Simulation summary

According to HSE06, Mn2P2O7 (P21/c) (-0.8% biaxial strain in the (001) plane) (remark: not the ground state) has a magnetization M of 0.9 μB per atom.
At the HSE06 level, CaHg2ZrS4 (Pc) shows a theoretical E_g of 1.6 eV.
At the PET-OMAD-S (machine-learned potential) level, Mg2Cd2S3Se (Cmmm) shows a mean atomic volume of 19 A^3/atom.
At the GGA-PBEsol level, HfSnS4 (P-4m2) shows a heat of formation of -0.9 eV per atom.
At the r²SCAN level, BaSrZr2O6 (Fm-3m) (remark: doubtful: it includes the strain energy of another functional's geometry) shows a heat of formation of -3.6 eV per atom.
According to rigid-ion Morse (force field), MgZnO2 (Cm) (+1% biaxial strain in the (010) plane) has a ΔE vs. the undeformed cell of 1.044 meV/atom and a ⟨σ_∥⟩ (tension positive) of 1.445 GPa.
According to PET-OMAD-S (machine-learned potential), Cu3Ag3Sn2 (P4mm) has a mean atomic volume of 16 A^3/atom.
At the GGA-PBE level, PtCd2 (Fm-3m) shows a near-Fermi-level density of states (DOS, window half-width ≈ 0.2 eV) of 0.307 states/eV per atom, a ⟨v_F⟩ of 10.57 10⁵ m/s, a G_VRH of 15.40 GPa, a modulus of elasticity (Hill average) of 43.48 GPa, a C11 of 102.0 GPa and a C12 of 71.37 GPa.
According to PBE+D3(BJ), GaAl3O6 (R-3) (remark: doubtful: it includes the strain energy of another functional's geometry) has a heat of formation of -2.8 eV per atom.
At the GGA-PBEsol level, BaCaTi2O6 (Fm-3m) shows a theoretical E_g of 1.7 eV.
As measured, SiC (6H) has a band gap of 3.0 eV (indirect, approximate). At the PW91 level, 19H-SiC (P3m1) shows a theoretical E_g of 2.0 eV.
Experimentally, C (Fd-3m) has a shear modulus of 536 GPa (diamond, isotropic-solid value), a Young's modulus of 1200 GPa (diamond, approximate value), a C11 of 1079 GPa (single crystal, 300 K), a C12 of 125 GPa (cubic, single crystal) and a C44 of 576 GPa (diamond, 300 K). At the GGA-PBE level, C (Fd-3m) shows a G_VRH of 517.9 GPa, a modulus of elasticity (Hill average) of 1113 GPa, a C11 of 1050 GPa, a C12 of 128.2 GPa and a C44 of 559.6 GPa.
According to MACE-MPA-0 (machine-learned potential), CaMg4Sc (P-6m2) has a G_VRH of 19.74 GPa, a modulus of elasticity (Hill average) of 50.06 GPa, a C11 of 68.06 GPa, a C12 of 21.66 GPa, a C13 of 20.20 GPa and a C33 of 63.40 GPa.
According to PET-MAD-S 1.6 (machine-learned potential), clinopyroxene-type LiVO3 (-1.5% uniaxial strain along [001]) has a ΔE vs. the undeformed cell of 0.671 meV/atom and a stress along the uniaxial loading direction (positive for tension) of -1.206 GPa.
According to r²SCAN, TaNb3Si3Ge (Pm) (+1.2% uniaxial strain along [001]) has a mean atomic volume of 16 A^3/atom.
According to PET-OMat-S (machine-learned potential), Hf3Ti3N4 (R32) has a C44 of 116.4 GPa, an isotropic Poisson ratio (VRH) of 0.268, a polycrystalline P-wave velocity of 6.137 km/s, an aggregate shear-wave velocity V_S of 3.458 km/s and a Θ_D (elastic) of 491.4 K.
At the GGA-PBE level, Pt3Au2CuSn6 (P-3m1) shows a ρ of 11.26 g cm⁻³, a mean NN distance of 2.747 Å, a cell parameter a of 4.238 Å and a mean distance between the platinum site and the 8 closest atoms of 2.773 Å.
According to GGA-PBE, Ti4VCN4 (R3m) (-0.75% biaxial strain in the (0001) plane) has a mean atomic volume of 9 A^3/atom.
At the GGA-PBE level, ScHf2Nb (Pmm2) (remark: without LO-TO splitting) shows a highest Γ-point phonon frequency of 197 cm-1.
According to SevenNet-l3i5 (machine-learned potential), MgZnGa4O8 (F-43m) has a mean atomic volume of 11 A^3/atom.
At the LDA level, Ni3Cu3In2 (R-3m) shows a near-Fermi-level density of states (DOS, window half-width ≈ 0.2 eV) of 0.535 states/eV per atom.
At the PET-OMat-S (machine-learned potential) level, Fe3Cu3Se4 (Cm) shows a mean atomic volume of 18 A^3/atom.
According to HSE06@PBE, SiGe5N8 (Pm) (+1% biaxial strain in the (001) plane) has a theoretical E_g of 4.0 eV.
According to GGA-PBE, BaYCuCoO5 (P4mm) (+3% uniaxial strain along [100], other dimensions held) has a magnetization M of 0.3 μB per atom.
According to GGA-PBEsol, ScInAlN3 (I4mm) has a heat of formation of -1.0 eV per atom.
At the GGA-PBEsol level, YScAlN3 (C2/m) (at 1.5 GPa) (remark: doubtful: the gap is so narrow that the bands may be inverted) shows a hole effective mass (harmonic mean over directions) of 0.395 m0.
At the GGA-PBE level, WTa2Ge2Si4 (C2) shows a mean distance between the tungsten site and the 14 closest atoms of 2.876 Å.
According to GGA-PBEsol, Mg2AlTaO6 (Fm-3m) has an effective mass of electrons of 0.31 m0.
At the GGA-PBEsol level, La2Se2HI (Pmm2) shows a mean atomic volume of 26 A^3/atom.
Measurements on unstrained Li2ZnSnSe4 (Pc) find a band gap of 2.0 eV (powder, diffuse reflectance). At the optB88-vdW level, Li2ZnSnSe4 (I-4) (-1% biaxial strain in the (001) plane) shows a theoretical E_g of 1.3 eV.
According to PET-OMAD-S (machine-learned potential), Ti2InC MAX phase has a mean atomic volume of 15 A^3/atom.
At the r²SCAN+rVV10 level, PbGe (P3m1) shows a near-Fermi-level density of states (DOS, window half-width ≈ 0.2 eV) of 0.342 states/eV per atom.